Computed values

According to hybrid DFT (HSE06), Ag3Ga3SiS8 (P-4) has a calculated Eg^dir of 2.89 eV, a ρ of 4.10 g/cm^3 and an energy above the lowest-energy combination of other phases of 7 meV/atom.

According to hybrid DFT (HSE06), MgBe2P2 (P-3m1, trigonal) has a calculated Eg^dir of 3.51 eV.

At the hybrid DFT (HSE06) level, Ce3Th4O14 (C2/m, monoclinic) shows a calculated Eg^dir of 3.52 eV.

According to hybrid DFT (HSE06), CdTi2O5 (Cmcm, orthorhombic) has a calculated Eg^dir of 4.35 eV.

According to PBE0, CaY2O4 (Fd-3m, cubic) has a calculated Eg^dir of 6.65 eV, a ρ of 4.25 g/cm^3 and an energy above the lowest-energy combination of other phases of 45 meV/atom.

According to hybrid DFT (HSE06), Zn3Ta2O8 (C2/c, monoclinic) has a calculated Eg^dir of 5.65 eV. In the lab, Zn3Ta2O8 (C2/c) shows a band gap of 4.5 eV (powder, UV-Vis diffuse reflectance).

According to hybrid DFT (HSE06), ZrGeO4 (I41/a) has a calculated Eg^dir of 5.96 eV and a calculated band gap with SOC of 5.80 eV.

According to r2SCANh, Mg4TeSe2S (P-4m2, tetragonal) has a calculated Eg^dir of 3.27 eV, a calculated band gap with SOC of 3.03 eV, a ρ of 3.20 g/cm^3 and an energy above the lowest-energy combination of other phases of 34 meV/atom.

At the hybrid DFT (HSE06) level, NaY(SeO3)2 (R3, rhombohedral) shows a calculated Eg^dir of 5.31 eV.

At the HSE06+D3 level, Ti3O3N2 (Cmcm, orthorhombic) shows a calculated Eg^dir of 2.91 eV, a ρ of 4.13 g/cm^3 and an energy above the lowest-energy combination of other phases of 56 meV/atom.

According to hybrid DFT (HSE06), Ag2MgGeS4 (I-4, tetragonal) has a calculated Eg^dir of 2.46 eV, a calculated band gap with SOC of 2.45 eV, a ρ of 4.05 g/cm^3 and an energy above the lowest-energy combination of other phases of -14 meV/atom.

According to hybrid DFT (HSE06), PtTeICl (P21/m) has a calculated Eg^dir of 0.88 eV.

At the hybrid DFT (HSE06) level, Mg3BiSb (P3m1, trigonal) shows a calculated Eg^dir of 0.97 eV, a calculated band gap with SOC of 0.00 eV, a ρ of 4.98 g/cm^3 and an energy above the lowest-energy combination of other phases of 8 meV/atom.

At the hybrid DFT (HSE06) level, ScInSe2 (R-3m, rhombohedral) shows a calculated Eg^dir of 1.52 eV.

According to hybrid DFT (HSE06), Ag2Ga2TeS3 (C2, monoclinic) has a calculated Eg^dir of 1.97 eV.

According to r2SCANh, Sr6CdHf(BO3)6 (R-3, rhombohedral) has a calculated Eg^dir of 5.90 eV, a ρ of 4.85 g/cm^3 and an energy above the lowest-energy combination of other phases of -1 meV/atom.